Simulation summary

In experiments on Ge1 Mn1 Pd1 (P-62m), the volume is 15.17 Å³/atom (diffraction). With r²SCAN, we obtain for Ge1 Mn1 Pd1 [No. 189] (in the ferromagnetic phase) a V/N of 15.4 Å^3/atom.
Calculations on Cs4 I3 P1 Sn1 [No. 187] (ε_[0001] = +0.5%, uniaxial) with SevenNet-l3i5+D3(BJ) (machine-learned potential) yield a V/N of 54.3 Å^3/atom.